Simulation summary

GeRuTeO$_7$ [P2$_1$/c, #14] by r2SCAN+rVV10 → cell volume per atom 10.3 Å³ per atom
LiFe$_2$N$_2$ [P$\bar{4}$m2, #115] by r2SCAN meta-GGA → cell volume per atom 10.0 Å³ per atom
BaNi$_2$HfO$_6$ [C2/m, #12] by r2SCAN+U → cell volume per atom 12.0 Å³ per atom
BiCu$_3$Fe$_4$O$_{12}$ [R$\bar{3}$, #148] by r2SCAN meta-GGA → cell volume per atom 9.9 Å³ per atom
Bi$_2$Ge$_2$S$_5$ [Pnma, #62] by r2SCAN+rVV10 → cell volume per atom 22.8 Å³ per atom
Fe$_2$O$_3$ [Cmc2$_1$, #36] by HSE06 hybrid DFT → cell volume per atom 15.9 Å³ per atom; vs observed: Fe2O3 (R-3c): volume 10.09 Å³/atom (diffraction)
PtAlCrSe4 [P-3m1] by r2SCAN+rVV10 → cell volume per atom 21.7 Å³ per atom
NbP$_2$Se$_7$ [Pmc2$_1$, #26] by r2SCAN+rVV10 → cell volume per atom 26.3 Å³ per atom
RbOs(BO$_3$)$_2$ [R$\bar{3}$, #148] by r2SCAN meta-GGA → cell volume per atom 13.3 Å³ per atom
Lu$_2$In$_3$P$_5$ [Cmc2$_1$, #36] by r2SCAN+rVV10 → cell volume per atom 21.6 Å³ per atom
Sr$_5$Bi$_6$NiO$_{12}$Br$_6$ [Amm2, #38] by r2SCAN+rVV10 → cell volume per atom 20.2 Å³ per atom
Ta$_3$Mo$_3$C [P4/mmm, #123] by r2SCAN meta-GGA → cell volume per atom 14.9 Å³ per atom
NiAs2S4 [R-3m] by r2SCAN+rVV10 → cell volume per atom 18.4 Å³ per atom
Bi2PdHfSe6 [P21/c] by r2SCAN+rVV10 → cell volume per atom 26.0 Å³ per atom
SrRuO$_5$ [P6$_4$22, #181] by r2SCAN+U → cell volume per atom 17.0 Å³ per atom
Al<sub>3</sub>BiTe<sub>3</sub> [Cmc2<sub>1</sub>] by r2SCAN+rVV10 → cell volume per atom 32.0 Å³ per atom
CsFeO$_2$ [P2$_1$2$_1$2$_1$, #19] by HSE06 hybrid DFT → cell volume per atom 18.8 Å³ per atom
La$_5$Ir$_3$ [R$\bar{3}$m, #166] by r2SCAN meta-GGA → cell volume per atom 30.8 Å³ per atom
Y$_2$MoN$_3$ [C2/m, #12] by r2SCAN meta-GGA → cell volume per atom 13.5 Å³ per atom
VSb$_2$ [Pnnm, #58], no spin by r2SCAN meta-GGA → cell volume per atom 22.4 Å³ per atom; vs observed: VSb2 (I4/mcm): volume 20.18 Å³/atom (293 K, diffraction)
oxyvanite (V$_3$O$_5$) by r2SCAN+U → cell volume per atom 10.2 Å³ per atom; vs observed: volume 10.17 Å³/atom (diffraction)
Ni$_2$Pd$_3$Cu$_2$Ag [P$\bar{4}$m2, #115] by r2SCAN meta-GGA → cell volume per atom 13.4 Å³ per atom
TiHS [P-6m2] by r2SCAN meta-GGA → cell volume per atom 10.7 Å³ per atom
BaAgAs [P6$_3$/mmc, #194] by HSEsol → cell volume per atom 26.8 Å³ per atom; vs observed: volume 27.32 Å³/atom (diffraction)
Cu$_2$CoSbO$_5$ [C2/m, #12] by r2SCAN+U+rVV10 → cell volume per atom 11.7 Å³ per atom
CmPS$_3$ [P$\bar{1}$, #2] by r2SCAN+rVV10 → cell volume per atom 24.0 Å³ per atom
Nb$_2$O$_3$ [R$\bar{3}$, #148] by r2SCAN meta-GGA → cell volume per atom 13.7 Å³ per atom
Y$_9$C [P6$_3$/mcm, #193] by r2SCAN meta-GGA → cell volume per atom 30.8 Å³ per atom
MnCoAl$_2$ [P4/mmm, #123] by r2SCAN meta-GGA → cell volume per atom 12.5 Å³ per atom
Ba7Tc8O24 [Pm-3m] by r2SCAN meta-GGA → cell volume per atom 13.1 Å³ per atom
HoTi$_2$Al [P6$_3$/mmc, #194] by r2SCAN meta-GGA → cell volume per atom 21.7 Å³ per atom
CuGaP [Pmm2, #25] by r2SCAN+rVV10 → cell volume per atom 17.0 Å³ per atom